DFT results

| Formula | Space group | lab value | Method | Volume [Å³/atom] |
|---|---|---|---|---|
| tetragonal Mg10AuBi4 | No. 87 | - | r2SCAN+rVV10 | 27 |
| La2Rh2Zn | Immm | - | DFT-r2SCAN | 22 |
| tetragonal La3Zn | No. 123 | - | DFT-r2SCAN | 32 |
| K4Pa3SnO12 | Im-3m | - | DFT-r2SCAN | 16 |
| La3Al4Ge4 | C2/m | - | DFT-r2SCAN | 23 |
| tetragonal CuZnBr4 | No. 82 | - | r2SCAN+rVV10 | 28 |
| tetragonal K2OsO2(OH)4 | No. 139 | volume = 11.30 Å³/atom (173 K, diffraction) | DFT-r2SCAN | 11 |
| tetragonal Ni3RhPt4 | No. 139 | - | DFT-r2SCAN | 14 |